DFT results

SrAg3Ga in I4mm / r2SCAN+SOC / volume 22.7 Å³/atom
La$_3$Zn$_2$ in No. 139 / PET-MAD-S 1.6 (machine-learned potential) / volume 28.6 Å³/atom
CuEu$_4$Ga$_8$Zn$_7$ in No. 121 / PBEsol (remark: not the ground state) / volume 18.4 Å³/atom
AgCo$_2$Nb$_4$ in No. 65 / PBEsol / volume 15.1 Å³/atom
Cu$_4$MoO$_{10}$S in No. 8 / r2SCAN / volume 12.7 Å³/atom
O$_3$Y$_2$ in No. 167 / HSE06 / volume 14.5 Å³/atom; vs lab value: O3Y2 (Ia-3): volume 14.91 Å³/atom (diffraction)
Pt3PdNi2Si6 in Pmm2 / HISS / volume 13.2 Å³/atom
Ag$_3$Au$_3$Ga$_2$InY$_3$ in No. 44 / PBEsol / volume 19.4 Å³/atom
Ca$_5$Ir$_3$O$_{12}$ in No. 189 / PBEsol / volume 12.0 Å³/atom
AgAuK$_2$S$_2$ in No. 38 / MACE-MPA-0 (machine-learned potential) / volume 26.5 Å³/atom
AsGdOZn in No. 129 / PET-OMat-S (machine-learned potential) / volume 18.0 Å³/atom
BC$_4$NbZr$_5$ in No. 12 / HSE06 / volume 13.9 Å³/atom